Computed values

1. cubic aluminum nitride (No. 216): DFT-PBEsol empirical Vickers hardness estimate 18.05 GPa, vL (polycrystal) 10.55 km/s, polycrystalline shear wave velocity 6.069 km/s, Debye temperature from elastic constants 916.7 K; vs experiment: AlN (P63mc): Knoop hardness 1200 kgf/mm² (ceramic, 100 g load), longitudinal speed of sound 11 km/s, transverse speed of sound 6.4 km/s (from the single-crystal elastic constants); AlN (wurtzite, P63mc): Debye temperature 1150 K
2. Au2CaSn2 (No. 12): RPA@r2SCAN E_f -0.45 eV/atom
3. PbSnTeSe (Pc), 2 + 2 superlattice: MS-B86bl volume 32.3 Å³/atom
4. BiCd4Cs4P2Sb (No. 99), superlattice period 2 + 2: DFT-r2SCAN ρ 5.610 g cm⁻³, ⟨dNN⟩ 3.134 Å, mean interatomic distance between bismuth and its 4 nearest neighbouring atoms 3.003 Å, mean interatomic distance between antimony and its 4 nearest neighbouring atoms 2.946 Å
5. LiIr2Sn2 (Pmmn): revTPSS (remark: doubtful: it includes the strain energy of another functional's geometry) E_f -0.24 eV/atom
6. BaF2PbSb2Zn2 (No. 11), superlattice period 2 + 2: DFT-r2SCAN ρ 6.735 g cm⁻³, ⟨dNN⟩ 2.598 Å, length of lattice vector a 8.722 Å, b-axis lattice constant 4.373 Å, length of lattice vector c 9.796 Å, ∠(a, c) of the conventional cell 92.70 deg
7. Cu3In (No. 139): vdW-DF3-opt1 E_f 0.03 eV/atom
8. NaNbO3 (sodium niobate) (No. 99): DD-RSH-CAM median energy of optical excitations 8.620 eV
9. CsPt2Rb3Sb4 (No. 38): DFT-r2SCAN (remark: doubtful) reciprocal of the direction-averaged inverse hole effective mass 0.666 m_e
10. I6K2Ru (No. 225): DFT-PBEsol E_f -0.84 eV/atom
11. AgCuGa2Se2Te2 (No. 5): WC theoretical band gap 0.22 eV
12. Zr2CoNiGe2 (P21/c), 2 + 2 superlattice: DFT-r2SCAN density of states within about 0.4 eV of the Fermi energy 0.605 states/eV per atom